beta-AgI [P6₃mc] (initialized in the wurtzite phase) was studied in GFN1-xTB (tight binding), where its V/N equals 36.0 Å3/atom. As measured, AgI (P63mc) has a volume of 34.03 Å³/atom (diffraction). Within PET-OMAD-S (machine-learned potential), tetragonal LiInO₂ (uniaxial [001] strain of +2%) is found to have a V/N of 11.1 Å3/atom. Within PET-OMat-S (machine-learned potential), SnSi₂ [Fm3̄m] (pressurized to 3 GPa) is found to have a V/N of 22.8 Å3/atom. Within DFT-PBE, PdNi₆AuIn₄ [Pmm2] (-0.8% (001) biaxial strain) is found to have a V/N of 16.8 Å3/atom. Cr₄Hf₂Si₅ [Ibam] was studied in DFT-PBE, where its V/N equals 13.6 Å3/atom. W3MoO12 [P4] (-1.5% biaxial strain in the (001) plane) was studied in DFT-PBEsol, where its V/N equals 13.2 Å3/atom. Within DFT-r2SCAN, W₃Ge₂Si₄ [Cm] (+1.5% (100) biaxial strain) is found to have a V/N of 14.3 Å3/atom. Within PET-OMat-S (machine-learned potential), GeSi₅C₅Sn [P3m1] is found to have a V/N of 12.8 Å3/atom. Zr3Mo3GaSn [R3] (at 3 GPa) was studied in SevenNet-l3i5 (machine-learned potential), where its V/N equals 18.1 Å3/atom. TaNb₂N₃ [P3̄m1] was studied in DFT-r2SCAN, where its V/N equals 10.7 Å3/atom. Within DFT-PBE, PbSn [F4̄3m] is found to have a V/N of 40.4 Å3/atom. Within DFT-PBEsol, Cu3In [Pm-3m] is found to have a V/N of 13.7 Å3/atom. Co₃PtGeSi₃ [R3] (-2.4% (0001) biaxial strain) was studied in DFT-PBE, where its V/N equals 11.9 Å3/atom. Within PBE+D3(BJ), Al₂SeS [P3m1] is found to have a V/N of 22.9 Å3/atom. Within EAM (force field), Cu₆Al₅ [C2/c] (+3% (001) biaxial strain) is found to have a V/N of 14.7 Å3/atom. Within DFT-PBE, PdPtGeSi [Pm] (uniaxial [001] strain of -3.6%) is found to have a V/N of 15.8 Å3/atom. Sn2ZnO3 [P4/nmm] (at 0.5 GPa) was studied in DFT (LDA), where its V/N equals 16.3 Å3/atom. Within DFT (LDA), Cd₄HgZnSe₆ [Cm] (pressurized to 4 GPa) is found to have a V/N of 25.0 Å3/atom. Pt₃CuAl₄ [R3] was studied in vdW-DF2, where its V/N equals 15.8 Å3/atom. Within DFT-r2SCAN, Si₂N₂O [Cmc2₁] (-1.6% (001) biaxial strain) is found to have a V/N of 11.5 Å3/atom. Experiment gives unstrained Si2N2O (Cmc21) a volume of 11.82 Å³/atom (diffraction). Co₃S₄ [Fd3̄m] (+0.75% (001) biaxial strain) was studied in MACE-MPA-0 (machine-learned potential), where its V/N equals 14.4 Å3/atom. In the lab, unstrained Co3S4 (Fd-3m) shows a volume of 14.91 Å³/atom (diffraction). Within CHGNet 0.3.0+D3(BJ) (machine-learned potential), cubic BaSnO₃ (uniaxial [001] strain of +0.5%) is found to have a V/N of 14.4 Å3/atom. In the lab, unstrained BaSnO3 (Pm-3m) shows a volume of 13.87 Å³/atom (diffraction). CoPt₂NiSi₄ [Pm] (uniaxial [001] strain of -3%) was studied in DFT-PBEsol, where its V/N equals 13.1 Å3/atom. Pd₃Au₃Al₂ [R3̄m] was studied in DFT-PBE, where its V/N equals 16.9 Å3/atom. Within r²SCAN+D3(BJ)-ATM, Ca₃Ag₃AsP₂ [P6̄2c] is found to have a V/N of 20.1 Å3/atom. Within bond-order (force field), zinc-blende ZnTe is found to have a V/N of 27.4 Å3/atom. Experimentally, it has a volume of 28.08 Å³/atom (diffraction). Within DFT-PBEsol, W₃Mo₅N₈ [P3̄m1] (uniaxial [11̄00] strain of -2%) is found to have a V/N of 9.8 Å3/atom. Fe5Co4Ni [Cmmm] was studied in DFT-PBEsol, where its V/N equals 11.0 Å3/atom. Pd₂Ge [P6₃/mmc] was studied in DFT-PBEsol, where its V/N equals 14.7 Å3/atom. FeCoAs₂ [Pmn2₁] was studied in PET-OMAD-S (machine-learned potential), where its V/N equals 12.9 Å3/atom. Within revTPSS, Fe3NiP4 [Pm] is found to have a V/N of 11.1 Å3/atom. Within DFT-PBE, Hf₂MoN₃ [P3̄m1] is found to have a V/N of 11.2 Å3/atom.